{"formula": "MoMnFeGa", "sg": "P-43m", "xc": "HISS", "computed minimum direct band gap [eV]": 0.296}
{"formula": "Fe2K6O5", "sg": "Cm", "xc": "DFT (PBEsol)", "maximum local spin moment [μB]": 3.179}
{"formula": "Rh7Zn", "sg": "Fm-3m", "xc": "PET-MAD-S 1.6 (machine-learned potential)", "frequency of the lowest Γ-point optical mode (negative values denote imaginary frequencies) [1/cm]": 112.5}
{"formula": "BaCa5O6", "sg": "C2/m", "case": "+3% biaxial strain in the (001) plane", "xc": "DFT (PBEsol)", "remark": "doubtful", "hole effective mass m_h* harmonically averaged over directions [mₑ]": 0.926}
{"formula": "LiSnSr", "sg": "P-6m2", "xc": "HSE03", "atomic volume [Å^3/atom]": 28.6}
{"formula": "Br2HfS2", "sg": "C2/m", "case": "under biaxial strain of +4.5% in the (001) plane", "xc": "PET-OMat-S+D3(BJ) (machine-learned potential)", "strain energy E_s [meV per atom]": 26.72, "average in-plane stress (tensile positive) [GPa]": 3.528}
{"formula": "CdZn4S2Te3", "sg": "Cm", "xc": "Stillinger-Weber (force field)", "atomic volume [Å^3/atom]": 25.8}
{"formula": "Ag2MgS3SeZr", "sg": "Pm", "xc": "HSEsol", "conduction-band effective mass [mₑ]": 0.57}
{"formula": "CaMnSb2", "sg": "P4/nmm", "xc": "DFT (PBEsol)", "magnetic moment [μ_B/atom]": 0.00}
{"formula": "V5Se2S2", "sg": "C2/m", "xc": "r2SCAN meta-GGA", "unit cell dimension a [Å]": 12.71, "b lattice parameter [Å]": 3.245, "cell length c [Å]": 8.879, "D_calc [g/cm^3]": 5.913, "average nearest-neighbor distance [Å]": 2.381, "angle between the a and c axes of the conventional cell [deg]": 133.0}
{"formula": "Ge5Ni2SiSr2", "sg": "Amm2", "xc": "DFT (PBEsol)", "electronic DOS in a window of about ±0.2 eV centered on the Fermi energy [states/eV per atom]": 0.369}
{"formula": "α-PbO2-type tin dioxide", "xc": "optB88-vdW", "computed band gap [eV]": 1.09, "experiment": "SnO2 (Pbcn): band gap 3.74 eV (film, optical transmission)"}
{"formula": "Au2InSb", "sg": "P-1", "xc": "optB88-vdW", "computed band gap [eV]": 0.00}
{"formula": "Sc5SiS4", "sg": "I4/m", "xc": "PET-OMAD-S (machine-learned potential)", "arithmetic mean of the Voigt and Reuss shear moduli [GPa]": 55.89, "polycrystalline Young's modulus (Hill) [GPa]": 141.0, "elastic stiffness coefficient c11 [GPa]": 211.1, "elastic stiffness coefficient c12 [GPa]": 53.59, "elastic stiffness coefficient c13 [GPa]": 28.84, "elastic stiffness coefficient c33 [GPa]": 240.6}
{"formula": "Pt2SbY", "sg": "P63/mmc", "xc": "PET-OMat-S (machine-learned potential)", "elastic stiffness coefficient c44 [GPa]": 50.08, "Poisson's ratio (Voigt–Reuss–Hill average)": 0.346, "polycrystalline longitudinal elastic wave velocity v_l [km s⁻¹]": 3.767, "transverse elastic wave velocity in the polycrystal [km s⁻¹]": 1.828, "Debye temperature from elastic constants [K]": 223.0}
{"formula": "alpha-strontium metasilicate", "case": "uniaxial strain ε = -1.2% along [010]", "xc": "DFT (PBEsol)", "conduction-band effective mass [mₑ]": 0.45}
{"formula": "antiperovskite Ba3OSn", "case": "under biaxial strain of -1.5% in the (001) plane", "xc": "BLYP", "strain energy E_s [meV per atom]": 3.663, "average in-plane stress (tensile positive) [GPa]": -1.095}
{"formula": "AgSn2Sb", "sg": "R-3m", "case": "-1.5% biaxial strain in the (0001) plane", "xc": "DFT-LDA", "atomic volume [Å^3/atom]": 24.9}
{"formula": "HgSSeZn", "sg": "R3m", "case": "under biaxial strain of -3% in the (0001) plane", "xc": "PBE0", "computed minimum direct band gap [eV]": 1.264}
{"formula": "HgPt6Ti", "sg": "P4/mmm", "xc": "r2SCAN meta-GGA", "electronic DOS in a window of about ±0.2 eV centered on the Fermi energy [states/eV per atom]": 0.725}
{"formula": "CaHHgP", "sg": "P63mc", "xc": "r2SCAN meta-GGA", "hole effective mass m_h* harmonically averaged over directions [mₑ]": 0.422}
{"formula": "Pb4SeTe4Zn", "sg": "Cm", "xc": "PET-MAD-S 1.6 (machine-learned potential)", "remark": "without LO-TO splitting", "highest optical phonon frequency at Γ [1/cm]": 183}
{"formula": "Ba2MnSe4", "sg": "Fmmm", "case": "-2% uniaxial strain along [100]", "xc": "r2SCAN meta-GGA", "remark": "not the ground state", "magnetic moment [μ_B/atom]": 0.00}
{"formula": "GeSi3Sr2Zn4", "sg": "P-4m2", "case": "under biaxial strain of +2% in the (001) plane", "xc": "WC", "electronic DOS in a window of about ±0.2 eV centered on the Fermi energy [states/eV per atom]": 0.235, "strain energy E_s [meV per atom]": 6.386, "average in-plane stress (tensile positive) [GPa]": 2.430}